Simulation summary

Calculations on CuNi$_4$Ti (F-43m) with HISS yield a bulk modulus B$_0$ of 204 GPa.
Calculations on Ca$_2$BaCs$_2$Se$_4$ (C2/m) with HSE yield a computed VBM–CBM gap of 2.89 eV.
Calculations on WTiS$_2$Se$_2$ (Cm) with rVV10 yield a D(E) averaged from about 0.2 eV below to about 0.2 eV above E$_F$ of 0.586 states/eV per atom.
Calculations on ZrAl (P-3m1) with TM yield a V/N of 20.0 Å3/atom.
Calculations on CaLaIr2 (Fm-3m) with SevenNet-0 (machine-learned potential) (remark: doubtful: the cell is unstable against strain in DFT) yield a Hill shear modulus of 17.46 GPa, a modulus of elasticity (Hill average) of 49.35 GPa, an elastic stiffness coefficient c$_{11}$ of 108.0 GPa, an elastic stiffness coefficient c$_{12}$ of 88.46 GPa, an elastic stiffness coefficient c$_{44}$ of 25.78 GPa and a ν$_{VRH}$ of 0.413.
Calculations on BiCa$_2$IO$_6$ (R3) with r²SCAN yield a wavenumber of the lowest-lying optical phonon at the Brillouin zone centre (negative if imaginary) of 104.2 1/cm.
Calculations on WC-type zirconium monotelluride with r²SCAN yield a D(E) averaged from about 0.4 eV below to about 0.4 eV above E$_F$ of 0.234 states/eV per atom.
Calculations on Cu$_2$TiCaGe (I-4m2) with GGA-PBEsol yield a D(E) averaged from about 0.2 eV below to about 0.2 eV above E$_F$ of 0.526 states/eV per atom, a Hill shear modulus of 37.85 GPa, a modulus of elasticity (Hill average) of 99.89 GPa, an elastic stiffness coefficient c$_{11}$ of 122.7 GPa, an elastic stiffness coefficient c$_{12}$ of 84.98 GPa and an elastic stiffness coefficient c$_{13}$ of 70.48 GPa.
With PET-MAD-S 1.6 (machine-learned potential), we obtain for HgCd$_2$MgSe$_4$ (I-42m) ((001) biaxial strain, ε = -1.2%) an E(ε) − E(0) of 1.125 meV per atom and an average of the two in-plane principal stresses (tension taken as positive) of -0.520 GPa.
Calculations on Ruddlesden-Popper Sr2TiO4 (I4/mmm) with r2SCAN+rVV10 yield a V/N of 13.5 Å3/atom. In experiments on it, the volume is 13.58 Å³/atom (diffraction).
Calculations on SrThF6 (R-3) with SG4 yield a formation energy of -3.93 eV/atom.
Calculations on BiCuSr (P-6m2) with HSE yield a V/N of 28.4 Å3/atom.
With PET-OMat-S (machine-learned potential), we obtain for Sc6Ga2N (Fm-3m) a V/N of 19.1 Å3/atom.
Calculations on PbNbMg$_2$ (C2/m) with SevenNet-0 (machine-learned potential) yield an ω$_{max}$(Γ) of the simulation cell of 258.0 1/cm.
Calculations on β-lead(II) oxide (Pbcm) ((100) biaxial strain, ε = -0.5%) with LDA yield a wavenumber of the lowest-lying optical phonon at the Brillouin zone centre (negative if imaginary) of 58.80 1/cm.
With GGA-PBEsol, we obtain for thorium nitride fluoride (R-3m) (+2.25% (0001) biaxial strain, out-of-plane dimension fixed) a wavenumber of the lowest-lying optical phonon at the Brillouin zone centre (negative if imaginary) of 94.85 1/cm.
Calculations on Ga$_3$Al$_2$N$_5$ (Imm2) with PET-OMAD-S (machine-learned potential) yield a formation energy of -0.95 eV/atom.
With LDA, we obtain for GaInP$_2$ (P3m1) a V/N of 22.2 Å3/atom.
Calculations on ZrPd2P2 (P-3m1) with GGA-PBEsol yield a ρ(300 K) of 21.1 μΩ·cm.
Calculations on AuSr (R-3m) with GGA-PBEsol yield a bulk modulus B$_0$ of 26 GPa.
With r2SCAN+D3(BJ), we obtain for KBrI$_2$ (P6$_3$/mmc) a conduction-band effective mass of 0.58 m0.
With LDA, we obtain for PdAu$_2$In$_2$ (P-3m1) (remark: doubtful: it includes the strain energy of another functional's geometry) a formation energy of -0.22 eV/atom.
With DSH, we obtain for chalcopyrite beryllium silicon nitride (I-42d) (at p = 10 GPa) a computed direct band gap of 5.730 eV.
With rev-vdW-DF2, we obtain for YLuAt6 (Amm2) a conduction-band effective mass of 0.60 m0.